crystal & symmetry & system & functional & remark & result & lab value \\
\hline
monoclinic Cd$_7$SSe$_2$Te$_4$ & Cm & - & hybrid DFT (HSE06) & - & calculated largest eigenvalue gap in the neighborhood of the Fermi level 1.272 eV; calculated E$_{gap}$ (HOMO-LUMO) 1.272 eV & - \\
orthorhombic Cd$_4$Se$_3$Te & Amm2 & Sb$_{\mathrm{Te}}$ center, 1 in 4 & hybrid DFT (HSE06) & - & calculated largest eigenvalue gap in the neighborhood of the Fermi level 0.423 eV; calculated E$_{gap}$ (HOMO-LUMO) 0.000 eV & - \\
tetragonal Ga$_4$NPAs$_2$ & P-4m2 & - & GW (G0W0 from r²SCAN) & - & calculated largest eigenvalue gap in the neighborhood of the Fermi level 0.574 eV; calculated E$_{gap}$ (HOMO-LUMO) 0.574 eV & - \\
trigonal MgZn$_3$S$_2$Te$_2$ & P3m1 & neutral V$_{\mathrm{Te}}$ center (site 2 of 4), 48-atom cell & hybrid DFT (HSE06) & - & calculated largest eigenvalue gap in the neighborhood of the Fermi level 1.017 eV; calculated E$_{gap}$ (HOMO-LUMO) 1.017 eV & - \\
monoclinic ZrS$_3$ & P2$_1$/m & Lu$_{\mathrm{Zr}}$ center, 1 in 8 & HSEsol & - & calculated largest eigenvalue gap in the neighborhood of the Fermi level 1.476 eV; calculated E$_{gap}$ (HOMO-LUMO) 0.158 eV; total spin magnetic moment of the cell 1 μB; largest local magnetic moment (spin contribution) 0.114 μB & undoped ZrS3 (ZrSe3 type, P21/m): optical gap 2.2 eV (optical absorption) \\
tetragonal AgAl$_3$As$_2$Se$_2$ & P-4m2 & Sn$_{\mathrm{As}}$ center, 1 in 8 & HSEsol & - & calculated largest eigenvalue gap in the neighborhood of the Fermi level 0.650 eV; calculated E$_{gap}$ (HOMO-LUMO) 0.000 eV; largest local magnetic moment (spin contribution) 0.268 μB & - \\
CaAgAsO4 & Cmcm & - & SG4 & - & calculated largest eigenvalue gap in the neighborhood of the Fermi level 1.373 eV; calculated E$_{gap}$ (HOMO-LUMO) 1.373 eV & - \\
chalcopyrite AgAlSe$_2$ & - & - & hybrid DFT (HSE06) & - & calculated largest eigenvalue gap in the neighborhood of the Fermi level 2.317 eV; calculated E$_{gap}$ (HOMO-LUMO) 2.317 eV & band gap 2.55 eV (chalcopyrite) \\
La3SiN3O2 & Fmm2 & - & DFT (LDA) & - & calculated largest eigenvalue gap in the neighborhood of the Fermi level 1.409 eV; calculated E$_{gap}$ (HOMO-LUMO) 1.409 eV & - \\
trigonal KAgZrF$_6$ & P312 & Br$_{\mathrm{F}}$ center, 8.33% Br & PBEsol0 & - & calculated largest eigenvalue gap in the neighborhood of the Fermi level 5.473 eV; calculated E$_{gap}$ (HOMO-LUMO) 5.473 eV & - \\
tetragonal SrZnSbF & P4/nmm & - & HSE12 & - & calculated largest eigenvalue gap in the neighborhood of the Fermi level 0.798 eV; calculated E$_{gap}$ (HOMO-LUMO) 0.798 eV & - \\
HgO & C2/c & neutral Hg vacancy, 36-atom cell & r²SCAN+D3(BJ) & - & calculated largest eigenvalue gap in the neighborhood of the Fermi level 0.870 eV; calculated E$_{gap}$ (HOMO-LUMO) 0.870 eV & undoped HgO (Pnma): band gap 2.19 eV (photoconductivity) \\
zinc blende BeS & F-43m & Bi$_{\mathrm{S}}$ center, 1 in 27 & HISS & - & calculated largest eigenvalue gap in the neighborhood of the Fermi level 2.219 eV; calculated E$_{gap}$ (HOMO-LUMO) 0.000 eV; total spin magnetic moment of the cell 1 μB; largest local magnetic moment (spin contribution) 0.200 μB & undoped BeS (F-43m): band gap 5.5 eV \\
orthorhombic HgZn$_3$STe$_3$ & Amm2 & neutral V$_{\mathrm{Te}}$ center (next to 4 Zn), 32-atom cell & hybrid DFT (HSE06) & - & calculated largest eigenvalue gap in the neighborhood of the Fermi level 0.884 eV; calculated E$_{gap}$ (HOMO-LUMO) 0.884 eV & - \\
tetragonal NaCd$_2$InS$_4$ & I-42m & - & hybrid DFT (HSE06) & - & calculated largest eigenvalue gap in the neighborhood of the Fermi level 2.521 eV; calculated E$_{gap}$ (HOMO-LUMO) 2.521 eV & - \\
triclinic LiFeO$_3$ & P1 & Ru$_{\mathrm{Fe}}$ center (site 2 of 2), 1 in 6 & hybrid DFT (HSE06) & not the ground state; doubtful & calculated largest eigenvalue gap in the neighborhood of the Fermi level 1.340 eV & - \\
CdHg3Zn2S6 & Cm & - & DFT-PBEsol & - & calculated largest eigenvalue gap in the neighborhood of the Fermi level 0.232 eV; calculated E$_{gap}$ (HOMO-LUMO) 0.232 eV & - \\
α-MoO3 & Pnma & Zr substituting for Mo, 12.5% Zr & HSE12 & doubtful & calculated largest eigenvalue gap in the neighborhood of the Fermi level 1.902 eV & undoped MoO3 (orthorhombic layered, Pnma): band gap 3.0 eV \\
orthorhombic WMo$_3$Se$_6$Te$_2$ & Imm2 & - & rVV10 & doubtful: it relaxed to a cell whose proportions differ from the given one's by over 8% & calculated largest eigenvalue gap in the neighborhood of the Fermi level 0.737 eV; calculated E$_{gap}$ (HOMO-LUMO) 0.737 eV & - \\
trigonal Ga$_6$Se$_5$S & P3m1 & neutral Se$_{\mathrm{i}}$ center, 36-atom cell & rVV10 & - & calculated largest eigenvalue gap in the neighborhood of the Fermi level 0.444 eV; calculated E$_{gap}$ (HOMO-LUMO) 0.444 eV & - \\
tetragonal SrTaNO$_2$ & I4cm & La$_{\mathrm{Sr}}$ center, 1 in 8 & DFT (r2SCAN) & - & calculated largest eigenvalue gap in the neighborhood of the Fermi level 1.708 eV; calculated E$_{gap}$ (HOMO-LUMO) 0.000 eV & undoped SrTaNO2 (tetragonal perovskite, I4/mcm): band gap 2.1 eV (powder, diffuse reflectance) \\
orthorhombic RbKAlF$_5$ & Pmmm & - & hybrid DFT (HSE06) & - & calculated largest eigenvalue gap in the neighborhood of the Fermi level 8.482 eV; calculated E$_{gap}$ (HOMO-LUMO) 8.482 eV & - \\
NbS3-I & P-1 & Ge substituting for S (site 4 of 6), 1 in 24 & DSH & - & calculated largest eigenvalue gap in the neighborhood of the Fermi level 1.051 eV; calculated E$_{gap}$ (HOMO-LUMO) 1.051 eV & undoped NbS3 (P-1): band gap 1.0 eV (photoconduction edge) \\
cubic CuH$_3$NCl & I2$_1$3 & neutral V$_{\mathrm{Cl}}$ center, 48-atom cell & sX-LDA & doubtful & calculated largest eigenvalue gap in the neighborhood of the Fermi level 1.875 eV & - \\